Simulation summary

Q: What does HSE06 give for Ta2Zn3Pt3 (space group Pmc21) (2 + 2 superlattice)?
A: The formation energy is -0.39 eV/atom.

When KZnF3 (Pm-3m) is measured, a = 4.056 Å (cubic perovskite) and the density is 4.02 g/cm³ (perovskite).
Q: What does PBEsol give for perovskite KZnF3 (space group Pm-3m)?
A: The lattice constant a is 4.047 Å, the density is 4.045 g/cm³, the mean distance to the nearest neighbour is 2.191 Å and the mean distance from Zn to its 6 nearest neighbours is 2.023 Å.

Task: estimate the AM05+U result for Sc2ZrO (space group P63/mmc, No. 194).
Answer: density of states within about 0.4 eV of the Fermi level 0.940 states/eV per atom

Measurements on BaZrO3 (Pm-3m) find a volume of 14.73 Å³/atom (diffraction).
Q: What does HSE06 give for cubic BZO (space group Pm-3m, No. 221)?
A: The volume is 14.7 Å³/atom.

Task: estimate the PBEsol result for ordered Ta0.5Nb0.5B2 (space group P6/mmm, No. 191) (SL with (m, n) = (1, 1)).
Answer: density of states within about 0.4 eV of the Fermi level 0.321 states/eV per atom, shear modulus (Hill average) 216.4 GPa, Young's modulus (Hill average) 526.8 GPa, elastic constant C11 620.5 GPa, elastic constant C13 198.9 GPa and elastic constant C33 479.6 GPa

Q: What does HSE06 give for ordered Ta0.5Nb1.5CoNi (space group Cm, No. 8) (SL with (m, n) = (2, 2))?
A: The volume is 14.1 Å³/atom.

Q: What does LDA give for LaZnAlGaGe (space group P4mm, No. 99) (SL with (m, n) = (1, 1))?
A: The calculated band gap is 0.00 eV.

Task: estimate the r2SCAN result for Hf2Sc2IrNi2Zn (space group R-3m, No. 166) (SL with (m, n) = (2, 2)).
Answer: density 10.19 g/cm³, mean distance to the nearest neighbour 2.684 Å, lattice constant a 4.549 Å, lattice constant c 22.42 Å, mean distance from Sc to its 14 nearest neighbours 3.003 Å and mean distance from Hf to its 14 nearest neighbours 2.960 Å

Task: estimate the LDA result for Ge (space group P43212).
Answer: median energy of the optical transitions 1.988 eV

Q: What does HSE06 give for rhombohedral potassium niobium oxide (space group R3m, No. 160) (remark: doubtful)?
A: The hole mass (harmonic mean over directions) is 1.637 m_e.

Q: What does BEEF-vdW give for ordered RbSr0.5Ca0.5As (space group P-4m2, No. 115)?
A: The hole mass (harmonic mean over directions) is 1.134 m_e, the shear modulus (Hill average) is 9.32 GPa, the Young's modulus (Hill average) is 24.01 GPa, the elastic constant C11 is 37.80 GPa, the elastic constant C12 is 5.28 GPa and the elastic constant C13 is 13.10 GPa.

Q: What does PBEsol give for CoSeS (space group Pmn21, No. 31)?
A: The volume is 15.0 Å³/atom.

Q: What does PBEsol+DMFT give for Ca4Co3Ir3Pb2 (space group R-3m, No. 166) (SL with (m, n) = (1, 1))?
A: The largest lasting moment of a d shell in the paramagnet is 0.758 μB, the largest instantaneous moment of a d shell is 1.523 μB and the mass enhancement of the quasiparticles is 2.022.

Task: estimate the r2SCAN result for LiMgYAg (space group Pmm2, No. 25) (SL with (m, n) = (4, 4)).
Answer: density of states within about 0.4 eV of the Fermi level 0.733 states/eV per atom

Task: estimate the PBEsol result for CuRuAl2 (space group P4/mmm, No. 123) (SL with (m, n) = (4, 4)).
Answer: density of states within about 0.4 eV of the Fermi level 0.450 states/eV per atom

Task: estimate the r2SCAN result for HfZrFeNi (space group Amm2).
Answer: volume 16.0 Å³/atom

Q: What does HSE06 give for Hg2ZnCdS4 (space group Cm) (1 + 1 superlattice)?
A: The volume is 24.3 Å³/atom.

Q: What does HSE12 give for PtPdCo3 (space group Imm2, No. 44)?
A: The calculated band gap is 0.00 eV.

Q: What does r2SCAN give for LaCmBr6 (space group P-6, No. 174)?
A: The net magnetic moment is 0.88 μB/atom.

Task: estimate the PET-OMat-S (machine-learned potential) result for LaNi2Pb (space group Pmma, No. 51).
Answer: formation energy -0.37 eV/atom

Q: What does PET-OMat-S (machine-learned potential) give for AgPtB (space group P-3m1, No. 164) (SL with (m, n) = (4, 4))?
A: The volume is 13.6 Å³/atom.

Experimentally, Fe3Al (Fm-3m) has an ordered moment of 1.46 μB (for Fe, Fe II site, average).
Q: What does WC give for D03 triiron aluminide?
A: The density of states within about 0.4 eV of the Fermi level is 1.067 states/eV per atom, the spin polarisation near the Fermi level is -17.77 % and the largest spin moment on one atom is 2.302 μB.

Task: estimate the r2SCAN result for CoCu2 (space group Cmcm) (remark: doubtful: it includes the strain energy of another functional's geometry).
Answer: formation energy 0.16 eV/atom

Q: What does r2SCAN give for Ta3Te (space group Pm-3n, No. 223)?
A: The density of states within about 0.4 eV of the Fermi level is 0.469 states/eV per atom.